First-principles data

r²SCAN predicts that Co<sub>4</sub>RhNb [F-43m] (remark: doubtful) has a formation energy from the elements of -0.2 eV per atom.
GFN1-xTB (tight binding) gives Ga<sub>4</sub>P<sub>3</sub>Sb [Amm2] (remark: without LO-TO splitting) a maximum zone-center phonon frequency (no LO-TO splitting) of 310 1/cm.
GGA-PBEsol predicts that Al<sub>3</sub>CuIrAg [P2/m] has a D(E) averaged from about 0.2 eV below to about 0.2 eV above E<sub>F</sub> of 0.364 states/eV per atom, a shear modulus (VRH average) of 57.69 GPa, a VRH Young's modulus of 149.6 GPa, a polarization-averaged intraband plasma energy of 6.027 eV, a product of resistivity and electron mean free path, averaged over directions of 11.87 10⁻¹⁶ Ω m² and a Poisson's ratio (Hill) of 0.297.
r²SCAN predicts that Sn<sub>2</sub>CuNi<sub>3</sub> [P6/mmm] has a computed bandgap of 0.0 eV.
GGA-PBEsol predicts that MgZn5O6 [P3m1] has a formation energy from the elements of -1.7 eV per atom.
GGA-PBEsol gives GaMoO<sub>4</sub> [I4<sub>1</sub>md] a magnetization M of 0.1 μ_B/atom.
TPSS predicts that MoTa<sub>7</sub> [Cmmm] (-1.6% biaxial strain in the (010) plane) has a D(E) averaged from about 0.2 eV below to about 0.2 eV above E<sub>F</sub> of 1.177 states/eV per atom.
r²SCAN predicts that Ca<sub>3</sub>GeS<sub>4</sub> [Pmm2] has an average volume per atom of 23 Å³/atom.
MACE-MPA-0 (machine-learned potential) predicts that PbS2 [I4/mcm] (remark: without LO-TO splitting) has a maximum zone-center phonon frequency (no LO-TO splitting) of 451 1/cm.
GGA-PBEsol predicts that Pt<sub>5</sub>V<sub>3</sub> [Amm2] has a formation energy from the elements of -0.5 eV per atom.
HSE06+D3(BJ) predicts that 1T-NbTe<sub>2</sub> [P-3m1] (+1.5% uniaxial strain along [11-20]) has a D(E) averaged from about 0.2 eV below to about 0.2 eV above E<sub>F</sub> of 0.500 states/eV per atom, an average v<sub>F</sub> of 5.817 10⁵ m/s, a strain energy of 1.688 meV/atom and a stress along the uniaxial loading direction (positive for tension) of 1.613 GPa.
GGA-PBEsol predicts that AgCu [Fd-3m] has a lowest optical phonon frequency at Γ (imaginary shown as negative) of 70.35 1/cm, a λ<sub>e</sub>-ph of 0.181 and an electronic mean free path ℓ at room temperature of 30.52 nm.
BEEF-vdW predicts that GaHf<sub>4</sub>Si [I422] has an average volume per atom of 19 Å³/atom.
SCAN predicts that V<sub>3</sub>HfC<sub>2</sub>N<sub>2</sub> [P3m1] has a computed bandgap of 0.0 eV.
PET-OMat-S+D3(BJ) (machine-learned potential) gives AlGa<sub>5</sub>N<sub>2</sub>P<sub>4</sub> [P3m1] an average volume per atom of 17 Å³/atom.
HSE gives Zn<sub>2</sub>BeCdS<sub>4</sub> [R3m] (on the lattice of MgBeZn2S4) a computed bandgap of 3.1 eV.
HSE gives Ga<sub>2</sub>In<sub>3</sub>AsP<sub>4</sub> [Imm2] (remark: doubtful: it includes the strain energy of another functional's geometry) a formation energy from the elements of -0.4 eV per atom.
HSE gives Sn<sub>3</sub>Rh<sub>3</sub>Zr<sub>3</sub>Li<sub>2</sub>Na [Imm2] (at 6 GPa) a cell length a of 4.513 Å, a lattice constant b of 13.54 Å, a unit-cell parameter c of 6.393 Å, a calculated density of 8.295 g cm⁻³, a mean NN distance of 2.736 Å and a distance from sodium to the closest atom in its first coordination shell of 2.781 Å.
PBEsol+D3(BJ)-ATM predicts that AlGaBSb<sub>3</sub> [Imm2] has a shear modulus (VRH average) of 36.21 GPa, a VRH Young's modulus of 92.55 GPa, a Poisson's ratio (Hill) of 0.278, a hardness (Vickers, empirical estimate) of 5.467 GPa, a polycrystalline P-wave velocity of 4.671 km s⁻¹ and a S-wave velocity of the polycrystalline material of 2.590 km s⁻¹.
GGA-PBEsol gives AlNbTi [P6<sub>3</sub>/mmc] (+3.6% shear strain between [11-20] and [1-100]) a lowest optical phonon frequency at Γ (imaginary shown as negative) of 115.4 1/cm.
GGA-PBEsol gives Mg<sub>2</sub>GeO<sub>4</sub> [Imma] (at 16 GPa) (remark: without LO-TO splitting) a maximum zone-center phonon frequency (no LO-TO splitting) of 848 1/cm. When Mg2GeO4 (Fd-3m) at ambient pressure is measured, the highest zone-centre phonon is 777 cm⁻¹ (powder, Raman).
r²SCAN predicts that ScAuCu [Cmcm] (on the lattice of ScNiCu) has a D(E) averaged from about 0.2 eV below to about 0.2 eV above E<sub>F</sub> of 0.459 states/eV per atom, a polarization-averaged intraband plasma energy of 5.108 eV and a product of resistivity and electron mean free path, averaged over directions of 11.95 10⁻¹⁶ Ω m².
B3LYP gives GaCl [C2/m] (+1.2% shear strain between [100] and [010]) a computed lowest direct band-gap energy E<sub>dir</sub> of 1.712 eV.
BEEF-vdW gives Zn<sub>2</sub>MgBaGe<sub>2</sub> [C2/m] a D(E) averaged from about 0.4 eV below to about 0.4 eV above E<sub>F</sub> of 0.228 states/eV per atom.